Calculated properties

DFT-PBE run on MgHgZn₂Te₄ (space group P4̄m2), Zn-site Cu (CuZn), 1/8 substitution finished: calculated largest gap near EF = 0.586 eV, calculated electronic gap between occupied and empty levels = 0.000 eV
PBE+D3(BJ) run on MgSn₂O₄ (space group Imma), neutral antisite Sn on the Mg sublattice (SnMg), 28-atom cell, μi = μi(pure element) finished: formation energy = 3.5 eV
DFT-PBE run on SrIn2Al2 (space group Imm2) finished: unit cell dimension a = 4.629 angstrom, b-axis length = 4.787 angstrom, c = 11.68 angstrom, mass per unit volume = 4.763 g/cm^3, average nearest-neighbor distance = 2.901 angstrom, minimum atomic pair distance r_min = 2.692 angstrom
DFT (LDA) run on B3 aluminum antimonide, (110) surface plane, 6.5 Å thick film finished: surface energy per unit area = 0.7 J/m2
PBE+D3(BJ) run on InGaSe2 (space group P3m1), sheet, 3 layers (remark: doubtful) finished: valence band maximum below the vacuum level = 5.1 eV
DFT-r2SCAN run on NaBiO₂ (space group P2₁/m) finished: volume per atom = 18 Å³/atom [measured: NaBiO2 (C2/c): volume 15.60 Å³/atom (diffraction)]
DFT-PBEsol run on La₂FeAlO₆ (space group R3̄), neutral Fe vacancy defect (VFe), 40-atom host supercell finished: average outward displacement of the defect's nearest neighbors = 0.104 angstrom, maximum displacement of a host atom from its unrelaxed position = 0.152 angstrom
MACE-MPA-0 (machine-learned potential) run on ZrPtSiGe (space group Pmm2) finished: volume per atom = 17 Å³/atom
DFT-PBE run on Mg₃Zn₃SSe₅ (space group Cm) finished: unit cell dimension a = 7.110 angstrom, b-axis length = 12.32 angstrom, c = 7.142 angstrom, mass per unit volume = 3.916 g/cm^3, average nearest-neighbor distance = 2.478 angstrom, β angle of the conventional unit cell = 109.4 deg
DFT-r2SCAN run on CoFe (space group Pm-3m), (110) surface, 7.9 Å film (remark: doubtful: it includes the strain energy of another functional's geometry) finished: surface energy per unit area = 2.7 J/m2
DFT (LDA) run on In₃P₂Sb (space group P3m1), (112̄0) surface plane, 4.3 Å thick film (remark: doubtful: it includes the strain energy of another functional's geometry) finished: surface energy per unit area = 0.5 J/m2
SCAN run on Ti₃MoRuCo (space group P4mm), Ti-site Ta (TaTi) (next to 4 Mo and 4 Ru), 16.7% Ta doping, +0.5% biaxial strain in the (001) plane finished: average DOS within approximately ±0.4 eV of the Fermi level = 0.613 states/eV per atom, spin polarization around the Fermi energy = 17.96 %, total spin magnetic moment of the cell = 0.783 Bohr magnetons, largest local magnetic moment (spin contribution) = 1.293 Bohr magnetons
DFT-PBE run on δ′-Ti2N (space group I41/amd), C substituting for N, 25% C finished: average DOS within approximately ±0.4 eV of the Fermi level = 0.508 states/eV per atom
DFT-PBE run on Sn₂Si₃C₂Ge₃ (space group Cm) finished: minimum atomic pair distance r_min = 1.887 angstrom
WC run on W2GeSi3 (space group P2/m), neutral Ge-on-Si antisite (next to 1 Ge, 4 Si and 5 W), 24-atom cell finished: average DOS within approximately ±0.4 eV of the Fermi level = 0.163 states/eV per atom
SevenNet-l3i5 (machine-learned potential) run on Mn₂FeSn (space group Ama2) finished: minimum optical phonon frequency ω_min at the Γ point (imaginary modes negative) = 79.91 cm-1
DFT-HSE06 run on B3 aluminum arsenide, (110) surface plane, 16.2 Å thick film finished: calculated direct gap Eg,dir = 2.314 eV [measured: bulk AlAs (zincblende, F-43m): smallest direct gap 3.14 eV (300 K, transmission)]
DFT-r2SCAN run on CdMgZn₄O₆ (space group R3) (remark: doubtful: it includes the strain energy of another functional's geometry) finished: CdZn₅O₆–CdMg₅O₆ mixing energy (R3 endmembers as reference) = -1.289 meV atom⁻¹
HSEsol run on TiNbO₄ (space group I4̄m2), (100) surface plane, 5.9 Å thick film finished: calculated band gap Eg = 0.0 eV
DFT-PBEsol run on CrVO4-type indium phosphate finished: volume per atom = 12 Å³/atom [measured: volume 11.75 Å³/atom (diffraction)]
DFT-r2SCAN run on CoNiSi (space group Pmn2₁), (100) surface plane, 7.4 Å thick film finished: workfunction = 4.9 eV
MACE-MPA-0 (machine-learned potential) run on GeSn₂SiO₈ (space group Imm2) (remark: doubtful: the cell and its end members may not have kept one structure) finished: GeSi₃O₈–GeSn₃O₈ mixing energy (Immm endmembers as reference) = 61.00 meV atom⁻¹
DFT-PBE run on D023 zirconium trialuminide (space group I4/mmm), Al-site Ga (GaAl) (site 2 of 3), dopant: Ga, 16.7% finished: average DOS within approximately ±0.4 eV of the Fermi level = 0.275 states/eV per atom
DFT (LDA) run on Cd4Zn2Se3Te3 (space group Cm) finished: formation energy per atom = -0.5 eV per atom
DFT (LDA) run on TiTaW₂ (space group Cmm2), (010) surface plane, 9.0 Å thick film finished: average DOS within approximately ±0.2 eV of the Fermi level = 1.201 states/eV per atom
DFT-PBE run on BVS₄ (space group I4̄) (remark: doubtful: it includes the strain energy of another functional's geometry) finished: formation energy per atom = -0.4 eV per atom
DFT-HSE06 run on Pb₃S₂Se (space group P3̄m1), neutral interstitial O (Oᵢ), 36-atom host supercell finished: calculated largest gap near EF = 0.676 eV, calculated electronic gap between occupied and empty levels = 0.676 eV
DFT (LDA) run on Sn, (110) film, about 10 Å thick, with In for the outermost Sn finished: workfunction = 4.2 eV
DFT-r2SCAN run on zinc germanium nitride (space group R3̄m), (101̄0) surface plane, 5.1 Å thick film finished: average nearest-neighbor distance = 1.921 angstrom, distance between the top and bottom atomic planes of the slab = 6.977 angstrom, minimum atomic pair distance r_min = 1.872 angstrom
DFT-PBEsol run on ordered Zn₀.₂₅Cd₀.₇₅O (space group P4̄3m) finished: ZnO–CdO mixing energy (F4̄3m endmembers as reference) = 11.55 meV atom⁻¹
DFT-PBE run on zinc metagermanate ilmenite finished: formation energy per atom = -1.5 eV per atom
DFT-PBEsol run on CuAl₆ (space group C2/m), (100) surface plane, 5.6 Å thick film finished: calculated band gap Eg = 0.0 eV